Calculated properties

Experiment gives In0.75Ga0.25P (P63mc) a band gap of 1.6 eV (nanostructure, 10 K, photoluminescence assigned to band-to-band emission).
Q: What does HSE06 hybrid DFT give for ordered In₀.₇₅Ga₀.₂₅P (space group P-43m, cubic)?
A: The calculated band gap is 1.6 eV.